DFT results

DFT-r2SCAN gives a vanadium atom occupying a titanium lattice site (site 3 of 3) in Ti₃HfC₂N₂ (Pm, #6) (1 in every 12 substituted) a unit-cell parameter a of 5.328 Å, a b lattice parameter of 3.081 Å, a cell length c of 5.346 Å, an average distance from the dopant site to its 6 nearest neighbors of 2.134 Å and a change in average atomic volume of -0.675 %.

DFT-PBEsol gives the (001) surface of Zr3CN2 (I4/mmm) (13.8 Å film) a calculated energy band gap of 0.00 eV.

SevenNet-0 (machine-learned potential) predicts that Al₃GaIn₂P₃N₃ (Cm, #8) has a longitudinal sound velocity v_l (polycrystalline) of 5.397 km s⁻¹, a transverse sound velocity v_t of the polycrystalline aggregate of 2.647 km s⁻¹ and an elastic Debye temperature θ_D of 343.4 K.

B3LYP predicts that a neutral P vacancy (site 2 of 4) in In5GaP4As2 (P1) (24-atom cell) (remark: doubtful: the step to a band edge, which was taken from another method's bands, may not hold here) has a calculated gap between the highest occupied and lowest unoccupied levels of 0.000 eV.

DFT-PBE predicts that the ordered PbS₀.₅Se₀.₅ (112̄0) surface (R3̄m, #166) (4.3 Å thick film) has an EA of 3.15 eV.

HSE06@PBE gives hafnium(IV) chloride (P1̄, #2) a calculated largest gap near E_F of 5.450 eV and a calculated gap between the highest occupied and lowest unoccupied levels of 5.450 eV.

RPBE gives the Sn₂CuPd (010) surface (Pnnm, #58) (10.6 Å thick film) a workfunction of 4.15 eV.

DFT-PBEsol predicts that V substituting for W in WMoO6 (P4cc) (1 in 4) (remark: doubtful: the moment doesn't fit the electron count, so bands are partly filled on this k-mesh) has a calculated gap between the highest occupied and lowest unoccupied levels of 0.000 eV.

DFT-PBE gives the (110) surface of YScN2 (P4/mmm) (4.7 Å film) a VBM depth below vacuum of 2.84 eV.

SevenNet-0+D3(BJ) (machine-learned potential) predicts that BiSbSe₂Te (C2/m, #12) (remark: without LO-TO splitting) has a highest-frequency Γ mode without LO–TO splitting of 174 cm^-1. As measured, BiSbSe2Te (alloy, R-3m) has a highest zone-centre phonon of 186.6 cm⁻¹ (5 K, Raman).

DFT-PBE gives a free-standing 2D crystal of WMo₃S₄Te₄ (remark: doubtful) a VBM depth below vacuum of 5.83 eV.

DFT-PBE predicts that a neutral F vacancy in CaZnF4 (I41/a) (24-atom cell, from the pure elements) has an E_form of 5.46 eV.

SCAN gives Sb₂NbVO₁₀ (Pm, #6) (remark: doubtful) an effective mass of electrons of 0.61 mₑ.

DFT-PBEsol predicts that a (001)-oriented film of gallium mononitride (thickness t ≈ 8 Å) has a VBM depth below vacuum of 4.72 eV.

DFT-r2SCAN predicts that a neutral Vac_O center (next to 2 Nb and 1 Ti) in VNbTi₂O₈ (P1, #1) (supercell size: 36 atoms) (remark: doubtful: the moment doesn't fit the electron count, so bands are partly filled on this k-mesh) has a total magnetic moment per cell of 5.852 μ_B and a maximum spin magnetic moment on a single atom of 1.240 μ_B.

PET-OMat-S (machine-learned potential) gives ordered Cd₀.₇₅Hg₀.₂₅Te (Pm3̄m, #221) (remark: doubtful: the cell and its end members may not have kept one structure) a mixing enthalpy with respect to Fm3̄m CdTe and Fm3̄m HgTe of -0.271 meV atom⁻¹.

DFT-PBEsol gives the NbTaTiC₃ (010) surface (Imm2, #44) (8.8 Å thick film) a surface energy of 1.75 J m⁻².

DFT-r2SCAN gives the orthorhombic dicobalt silicide (100) surface (7.2 Å thick film) (remark: doubtful: it includes the strain energy of another functional's geometry) a surface energy of 2.36 J m⁻².

MACE-MPA-0 (machine-learned potential) predicts that MnVAlB2 (C2/m) has an average volume per atom of 9.6 A^3/atom.

PET-OMat-S (machine-learned potential) gives ordered Sn₀.₅Ge₀.₃Si₀.₂ (R3m, #160) an elastic stiffness c44 of 23.74 GPa, a Hill-averaged Poisson ratio of 0.263 and an empirical Vickers hardness estimate of 3.910 GPa.

DFT-PBE predicts that Lu2S3 (R-3c) (remark: doubtful: it includes the strain energy of another functional's geometry) has a formation enthalpy of -2.00 eV atom⁻¹.

DFT-PBEsol predicts that a neutral Hᵢ center in ordered GaP₀.₅As₀.₅ (Cm, #8) (in-plane biaxial strain of -0.75%, (112̄0) orientation (pseudocubic {110}), 36-atom simulation cell) has a maximum host-atom displacement of 0.472 Å.

DFT-PBEsol gives the (11-20) surface of CdZnSe2 (R3m) (10.3 Å film) an average distance from each atom to its closest neighbor of 2.460 Å, an extent of the slab's atomic coordinates along the surface normal of 8.907 Å and a minimum atomic pair distance r_min of 2.381 Å.

optB88-vdW gives a Ge_Al center (next to 8 Al and 4 W) in Al₅PtW₂ (P4/mmm, #123) (1 in every 20 substituted) (remark: doubtful: the average over energy may be far from the value at the Fermi level itself, and can even change the other way) a N(E) within ~0.4 eV of E_F of 0.543 states/eV per atom.

rSCAN predicts that a free-standing 2D crystal of ordered Hf₀.₆Zr₀.₄S₂ (C2/m, #12) (number of layers: 2) has a VBM depth below vacuum of 6.72 eV.

SCAN gives a Ge_Ga center in GaZr₂ (I4/mcm, #140) (25% Ge substitution) a N(E) within ~0.4 eV of E_F of 0.834 states/eV per atom.

revPBE gives the RhLi₄H₄ (001) surface (I4/m, #87) (4.0 Å thick film) a workfunction of 2.80 eV.

DFT-r2SCAN gives the SnGeSeTe (112̄0) surface (R3m, #160) (4.2 Å thick film) a VBM depth below vacuum of 4.94 eV.

DFT (LDA) predicts that an I_Te center (site 2 of 6) in InSb₃Te₆ (R3m, #160) (1 in every 24 substituted) (remark: doubtful) has a N(E) within ~0.4 eV of E_F of 0.213 states/eV per atom.

PBE0@PBE gives a free-standing 2D crystal of orthorhombic germanium(II) sulfide (number of layers: 3) a VBM depth below vacuum of 5.58 eV. When GeS (orthorhombic layered, Pnma) is measured, the ionisation energy is 5.74 eV (XPS).

rev-vdW-DF2 gives a free-standing 2D crystal of PbSb₂Te₄ (R3̄m, #166) (1-layer) a VBM depth below vacuum of 5.29 eV.

DFT-PBE predicts that Cd₂CaAs₂ (P3̄m1, #164) (remark: doubtful: it includes the strain energy of another functional's geometry) has a formation enthalpy of -0.58 eV atom⁻¹.